Computed values

With RPBE, we obtain for a two-dimensional structure of Ga2SeS (remark: doubtful) an E_vac − E_VBM of 5.80 eV. With DFT (LDA), we obtain for SnSiS4 (space group P-4m2) a formation enthalpy of -0.50 eV atom⁻¹. With PET-MAD-S 1.6+D3(BJ) (machine-learned potential), we obtain for HfZrBr8 (space group P2, no. 3) a formation enthalpy of -1.81 eV atom⁻¹. Calculations on InTe (space group P6_3/mmc, no. 194) with DFT (LDA) yield an electronic density of states near the Fermi level (within about 0.2 eV) of 0.306 states/eV per atom, a mean magnitude of the group velocity on the Fermi surface of 8.510 10⁵ m/s, a G_VRH of 24.95 GPa, a Hill-averaged Young's modulus of 64.21 GPa, a ΔE relative to R3m of 0.04 meV atom⁻¹ and a Poisson's ratio (Voigt–Reuss–Hill average) of 0.287. Calculations on InAl5N6 (space group R3) with PET-OMat-S (machine-learned potential) yield a formation enthalpy of -1.18 eV atom⁻¹. Calculations on Ti2CoCu (space group P4/mmm, no. 123) with EAM (force field) yield a mean atomic volume of 14.4 Å³ per atom. With DFT-PBE, we obtain for a two-dimensional structure of GeBi2Te4 (under an in-plane biaxial strain of +1%) (remark: doubtful) an E_vac − E_VBM of 4.68 eV. Calculations on WIrCoNi (space group Pmmm, no. 47) with SevenNet-l3i5 (machine-learned potential) yield a bulk elastic modulus of 275 GPa. With MACE-MPA-0 (machine-learned potential), we obtain for Hf2NbTi2C5 (space group R3m, no. 160) a mean atomic volume of 11.4 Å³ per atom. With HSEsol, we obtain for YAgOTe (space group P3m1, no. 156) a theoretical electronic band gap of 0.00 eV. With rev-vdW-DF2, we obtain for 1T-TaSe2 (space group P-3m1, no. 164) ((0001) plane strained biaxially by +2%, remaining dimensions unchanged) an electronic density of states near the Fermi level (within about 0.2 eV) of 0.576 states/eV per atom, a mean magnitude of the group velocity on the Fermi surface of 4.748 10⁵ m/s, an elastic strain energy of 8.474 meV atom⁻¹ and a half-trace of the in-plane stress tensor (compression negative) of 3.008 GPa. With DFT-PBEsol, we obtain for cubic SrTiO3 (space group Pm-3m, no. 221) ((111) plane strained biaxially by -1%) a mean atomic volume of 11.7 Å³ per atom. In experiments on unstrained SrTiO3 (Pm-3m), the volume is 11.85 Å³/atom (diffraction). Calculations on Zr2GeSi3 (space group C2) with DFT-PBEsol yield an electronic density of states near the Fermi level (within about 0.2 eV) of 0.330 states/eV per atom. With DFT-HSE06, we obtain for Zn2SnGeO6 (space group R3, no. 146) a theoretical smallest direct gap of 2.884 eV. Calculations on Y2CrNiO6 (space group P2_1/c, no. 14) with PBE+U yield a mean atomic volume of 11.2 Å³ per atom. Calculations on IrAu (space group Pm-3m, no. 221) with DFT (LDA) (remark: doubtful) yield a mean magnitude of the group velocity on the Fermi surface of 3.837 10⁵ m/s. Calculations on CuAlSSe (space group R3m, no. 160) ((11-20) plane strained biaxially by -1.5%) with PBEsol+D3(BJ) yield an elastic strain energy of 3.521 meV atom⁻¹ and a half-trace of the in-plane stress tensor (compression negative) of -1.785 GPa. Calculations on LiAgIn2Se4 (space group I-4, no. 82) with PBE+D3 yield a lowest zone-center optical phonon frequency (negative if imaginary) of 37.00 1/cm. With PBE+D3(BJ), we obtain for BiSb (space group Fm-3m, no. 225) a ΔE relative to R3m of 28.33 meV atom⁻¹. Calculations on a two-dimensional structure of WO2 with DFT-r2SCAN yield an E_vac − E_VBM of 6.56 eV. With DFT-HSE06, we obtain for Sn4S2SeTe (space group Pm) a theoretical smallest direct gap of 1.131 eV. Calculations on scheelite-type AgTcO4 (space group I4_1/a, no. 88) ([001] axis strained uniaxially by +2%) with DFT-PBE (remark: doubtful) yield a hole effective mass m_h* harmonically averaged over directions of 2.349 m_e. With DFT (LDA), we obtain for Ga3AlAs4 (space group Cm, no. 8) a lattice parameter a of 14.78 angstrom, a cell parameter along the b axis of 3.975 angstrom, a lattice parameter c of 6.870 angstrom, a density ρ of 4.981 g/cm3, a mean NN distance of 2.435 angstrom and an angle β between the conventional lattice vectors a and c of 117.7 degrees. Calculations on cubic BaTiO3 ([110] axis strained uniaxially by +1%) with DFT-PBEsol (remark: without LO-TO splitting) yield a maximum zone-center phonon frequency (no LO-TO splitting) of 466 1/cm. In experiments on unstrained BaTiO3 (P4mm), the highest zone-centre phonon is 515 cm⁻¹ (single crystal, Raman). With HSE06@PBE, we obtain for CaSrHf2O6 (space group P4/mmm, no. 123) (at 2.5 GPa) a theoretical electronic band gap of 5.61 eV. With DFT-PBEsol, we obtain for In2SeS (space group Pmn2_1, no. 31) a hole effective mass m_h* harmonically averaged over directions of 0.293 m_e, a G_VRH of 19.68 GPa, a Hill-averaged Young's modulus of 49.09 GPa, a Poisson's ratio (Voigt–Reuss–Hill average) of 0.247 and an aggregate compressional wave velocity V_P of 3.180 km s⁻¹. With DFT-PBEsol, we obtain for LiMgNdHg (space group F-43m, no. 216) (remark: not the ground state) a net spin moment of 0.97 Bohr magnetons per atom. With PET-OMat-S (machine-learned potential), we obtain for CdZn3S3Se (space group P3m1) (on the lattice of MgZn3S3Se) (remark: without LO-TO splitting) a maximum zone-center phonon frequency (no LO-TO splitting) of 338 1/cm. Calculations on HgBa2CuO4 (space group P4/mmm, no. 123) with BLYP yield an electronic density of states near the Fermi level (within about 0.2 eV) of 0.095 states/eV per atom. With DFT-PBEsol, we obtain for KNaCl2 (space group P-3m1, no. 164) ((0001) plane strained biaxially by +1.5%, remaining dimensions unchanged) a hole effective mass m_h* harmonically averaged over directions of 1.543 m_e. With rev-vdW-DF2, we obtain for MgGeO2 (space group Cm, no. 8) (at 2 GPa) a mean atomic volume of 11.7 Å³ per atom. Calculations on SnGeC3 (space group Cm, no. 8) with PET-OMat-S (machine-learned potential) yield a formation enthalpy of 1.01 eV atom⁻¹.